MoB [No. 141] was studied in HSE06 (remark: doubtful: it includes the strain energy of another functional's geometry), where its ΔE_f equals -0.55 eV/atom. Measurements on it find a formation enthalpy of -104 kJ/mol (at 298 K).
Within HSE06, ZnSe [No. 136] is found to have a ΔE_f of -0.82 eV/atom. Measurements on ZnSe (zincblende, F-43m) find a formation enthalpy of -163.2 kJ/mol (300 K).
Sc4AuCuAgCd [No. 166] (2 + 2 superlattice) was studied in optPBE-vdW, where its ΔE_f equals -0.43 eV/atom.
ZnCdAs4 [F222] (1 + 1 superlattice) was studied in optB88-vdW, where its ΔE_f equals -0.06 eV/atom.
Within r2SCAN, Al3SbTe2 [I4/mmm] is found to have a ΔE_f of -0.16 eV/atom.
Within PET-OMAD-S (machine-learned potential), Cs2Pb2AsP [No. 160] (2 + 2 superlattice) is found to have a ΔE_f of -0.31 eV/atom.
Within vdW-DF, SrNiCuAu [No. 6] (1 + 1 superlattice) (remark: doubtful: it includes the strain energy of another functional's geometry) is found to have a ΔE_f of -0.24 eV/atom.
Within r2SCAN, Ga2S2Te [No. 109] is found to have a ΔE_f of -0.70 eV/atom.
Within r2SCAN, Ge2HfZrO6 [No. 7] (2 + 2 superlattice) is found to have a ΔE_f of -2.70 eV/atom.
Within PET-MAD-S 1.6 (machine-learned potential), Y6Ga2CN [No. 123] (1 + 1 superlattice) is found to have a ΔE_f of -0.91 eV/atom.
LaRhBN [No. 129] was studied in HSE06 (remark: doubtful: it includes the strain energy of another functional's geometry), where its ΔE_f equals -1.28 eV/atom.
V4AlInC2 [No. 187] (1 + 1 superlattice) was studied in PET-MAD-S 1.6 (machine-learned potential), where its ΔE_f equals -0.52 eV/atom.